ordered In0.2Al0.8N in I-4
functional: PBE0-1/3
calculated max. energy gap near EF: 5.643 eV
calculated highest occupied to lowest unoccupied eigenvalue gap: 5.643 eV
expt.: In0.2Al0.8N (alloy, P63mc): band gap 4.24 eV (film, along c, 300 K, spectroscopic ellipsometry)

ordered GaP0.75Sb0.25 in Amm2, Bi substituting for Sb, substituted fraction x = 1/4
functional: HSE
calculated max. energy gap near EF: 0.629 eV
calculated highest occupied to lowest unoccupied eigenvalue gap: 0.629 eV

post-perovskite sodium zinc fluoride
functional: HSE
calculated max. energy gap near EF: 6.687 eV
calculated highest occupied to lowest unoccupied eigenvalue gap: 6.687 eV

YSeF in P21/m
functional: PBE0
calculated max. energy gap near EF: 3.740 eV
calculated highest occupied to lowest unoccupied eigenvalue gap: 3.740 eV

Tl3In2I5 in C2/m, neutral I self-interstitial, 30 atoms/cell
functional: HSE
calculated max. energy gap near EF: 2.286 eV
calculated highest occupied to lowest unoccupied eigenvalue gap: 0.000 eV

Ca4Y7PbO16 in C2, pair in the middle configuration
functional: GGA-PBEsol
remark: doubtful
calculated max. energy gap near EF: 1.898 eV

SnSi5Ge6 in P2, As substituting for Ge (next to 3 Si and 1 Sn), 1 in 12
functional: GFN1-xTB (tight binding)
calculated max. energy gap near EF: 0.367 eV
calculated highest occupied to lowest unoccupied eigenvalue gap: 0.000 eV

LiMnO4 (lithium permanganate) in Cmcm, Cr substituting for Mn, Cr doping level: 16.7%
functional: DD-PBE0
calculated max. energy gap near EF: 3.592 eV
calculated highest occupied to lowest unoccupied eigenvalue gap: 3.592 eV
total magnetization of the cell: 1 μB
maximum local spin moment: 0.568 μB

Mg3V2O8 (magnesium orthovanadate) in Cmce
functional: CAM-B3LYP
calculated max. energy gap near EF: 8.347 eV
calculated highest occupied to lowest unoccupied eigenvalue gap: 8.347 eV
expt.: optical gap 3.85 eV (fundamental absorption boundary, optical absorption)

Sc2H2ClBr3 in P3m1, S substituting for Br (site 3 of 3), substituted fraction x = 1/12
functional: DSH
calculated max. energy gap near EF: 3.301 eV

ordered Mg0.5Zn0.5S0.25Te0.75 in Pm, neutral Zn vacancy defect (site 2 of 2), 32 atoms/cell
functional: HSE
calculated max. energy gap near EF: 2.010 eV
calculated highest occupied to lowest unoccupied eigenvalue gap: 0.145 eV
maximum local spin moment: 0.317 μB

Cs2Li2ZrSe4 in C222
functional: GAM
calculated max. energy gap near EF: 2.523 eV
calculated highest occupied to lowest unoccupied eigenvalue gap: 2.523 eV